DFT results

In the lab, Ni0.8Mo0.2 (alloy, Fm-3m) shows a Young's modulus of 189 GPa (film, electrodeposited, 29 wt% Mo, about 6 nm grains, nanoindentation). Within PBEsol, the Mo-Ni compound MoNi₄ in R3̄m (on the lattice of MoPd4) is found to have a density of states within about 0.2 eV of the Fermi energy of 1.913 states/eV per atom, a spin polarization near the Fermi level of -59.80 %, a shear modulus (VRH average) of 17.70 GPa, a Young's modulus (Voigt–Reuss–Hill average) of 44.52 GPa, an elastic constant C11 of 78.31 GPa and an elastic constant C12 of 62.50 GPa. Pb2Cd2SnS5 in I4mm was studied in HSE06, where its calculated minimum direct band gap equals 1.013 eV. Nb₃SnO₈ (niobium tin oxide) in P2 was studied in PET-OMat-S (machine-learned potential), where its average volume per atom equals 13.3 Å3/atom. In experiments on C13H9NSe (P212121) at ambient pressure, the volume is 10.91 Å³/atom (163 K, diffraction). C₁₃H₉NSe in P2₁2₁2₁ (at 2 GPa) was studied in rVV10, where its average volume per atom equals 9.4 Å3/atom. C₁₈H₈Se₄ in P2₁/c (on the lattice of C18H8S4) was studied in DSH, where its calculated E_gap equals 3.06 eV. Within EAM (force field), the Ni-Mo compound Ni₂Mo in P6₃/mmc is found to have a lowest optical phonon frequency at Γ (imaginary shown as negative) of 60.19 cm-1. Within MACE-MPA-0 (machine-learned potential), VFe2Ni3 in P4/mmm (+0.8% biaxial strain in the (001) plane) is found to have an average volume per atom of 11.7 Å3/atom. Within revTPSS, BaVF₆ (barium vanadium fluoride) in R3̄m (remark: doubtful: it includes the strain energy of another functional's geometry) is found to have a heat of formation of -3.25 eV/atom.